* (11-20) WC-type NbN surface, 7.3-Å-thick slab: DFT (PBEsol) WF 4.14 eV; vs observed: NbN (phase not stated): work function 3.92 eV
* BiSb₃Te₄Se₂, neutral V_Sb (next to 3 Se and 3 Te) in a sheet, 20-atom simulation cell: DFT (PBE) (remark: doubtful) WF 5.28 eV
* (001) rock salt HfN surface in Fm-3m, 11.4-Å-thick slab: DFT (PBE) WF 2.28 eV; vs observed: HfN (Fm-3m): work function 3.7 eV
* (100) collapsed tetragonal CaFe₂As₂ surface, 5.9-Å-thick slab: DFT-LDA (remark: doubtful) WF 4.10 eV; vs observed: CaFe2As2 (122-type iron arsenide, I4/mmm): work function 2.7 eV ((001) face, photoemission spectroscopy)
* Ta₂C, (11-20) surface slab, slab thickness of about 8 Å: DFT-LDA WF 4.17 eV
* (010) Ti₂CoCu surface in P2₁/m, 6.0-Å-thick slab: DFT (PBEsol) WF 2.96 eV
* Sn₂AsPCl₂ in Pm, 2D sheet, 3-layer: DFT-LDA (remark: doubtful) WF 4.52 eV
* (001) Ta₂VC₃ surface in Immm, 4.7-Å-thick slab: DFT (PBE) WF 4.20 eV
* (11-20) HfMoN₂ surface in P-6m2, 4.5-Å-thick slab: DFT (PBE) WF 3.69 eV
* (11-20) delta-WN surface in P-6m2, 11.5-Å-thick slab: WC WF 4.55 eV; vs observed: WN (phase not stated): work function 5 eV
* 1T-TaS₂, 2D sheet, 1-layer slab: PBE+D3(BJ) WF 5.08 eV; vs observed: TaS2 (P-3m1): work function 5.2 eV
* Ga₂SeS, neutral V_Ga (next to 1 Ga and 3 S) in a sheet, 36-atom simulation cell: DFT-LDA (remark: doubtful) WF 6.06 eV
* (010) Fe₃Pd surface in Cmmm, 4.2-Å-thick slab: WC WF 4.68 eV
* TiGe₂, (010) surface slab, thickness ~11 Å, Al replacing the outermost Ge atoms: DFT-LDA WF 4.59 eV
* (010) NiP surface in Pbca, 3.4-Å-thick slab: WC WF 5.21 eV
* (001) C11b MoGe₂ surface, 8.2-Å-thick slab: PBE+rVV10L WF 4.44 eV